First-principles data

Within PBE, the (001) surface of rock-salt InAs (Fm-3m) (11.5 Å film) is found to have an electronic density of states near the Fermi level (within about 0.2 eV) of 0.531 states/eV per atom.
a (100)-oriented PbSbO$_{2}$Br surface (I4mm) (3.9 Å thick film) was studied in RPBE, where its γ$_{surf}$ equals 0.20 J m⁻².
a (010)-oriented TiTaAl$_{4}$ surface (Amm2) (5.9 Å thick film) was studied in PBEsol, where its electronic density of states near the Fermi level (within about 0.2 eV) equals 0.643 states/eV per atom.
A sheet of MoSSe was studied in PBE, where its computed maximum bandgap in the neighbourhood of the Fermi energy equals 1.567 eV and its computed ε(lowest unoccupied) − ε(highest occupied) equals 1.567 eV.
Within PBEsol, a (11$\bar{2}$0)-oriented rhombohedral lithium niobate surface (R3c) (7.7 Å thick film) is found to have a conduction band minimum below the vacuum level of 4.30 eV. As measured, LiNbO3 (R3c) has an electron affinity of 1.5 eV.
beta-stannous fluoride was studied in PBEsol, where its a equals 5.033 Å, its unit-cell parameter b equals 5.065 Å, its c-axis lattice parameter equals 8.248 Å, its density equals 4.950 g/cc, its average nearest-neighbor distance ⟨d$_{NN}$⟩ equals 2.107 Å and its shortest interatomic distance d$_{min}$ equals 2.106 Å. In the lab, it shows a = 4.989, b = 5.139, c = 8.478 Å (powder, diffraction, on the paper's own axes). In the lab, SnF2 (monoclinic, C2/c) shows a density of 4.85 g/cm³.
NaAgGa2Br8 (Amm2) was studied in MACE-MPA-0+D3(BJ) (machine-learned potential) (remark: doubtful: the cell and its end members may not have kept one structure), where its enthalpy of mixing ΔH$_{mix}$ from the Cmcm end members NaGaBr$_{4}$ and AgGaBr$_{4}$ equals 2.292 meV/atom.
Within RPBE, V$_\text{Zr}^{0}$ (site 1 of 2) in HfZr$_{3}$Ti$_{2}$N$_{6}$ (P$\bar{3}$m1) (48-atom supercell, referenced to the pure elements) (remark: doubtful: it includes the strain energy of another functional's geometry) is found to have an E$_{f}$ of 2.02 eV.
Li$_{2}$Ge$_{2}$TaNbO$_{10}$ (P2$_{1}$/m) was studied in PBEsol (remark: doubtful: it includes the strain energy of another functional's geometry), where its formation energy equals -2.33 eV atom⁻¹.
Within LDA, In2SbAsSeTe5 (Pm) (remark: doubtful: it includes the strain energy of another functional's geometry) is found to have a formation energy of -0.20 eV atom⁻¹.
Al3P2As (I-4m2) was studied in PBE, where its V/N equals 21.8 A^3/atom.
Within optB88-vdW, a (110)-oriented GeAlAsSe surface (P4/mmm) (8.2 Å thick film) (remark: doubtful: it includes the strain energy of another functional's geometry) is found to have a γ$_{surf}$ of 0.44 J m⁻².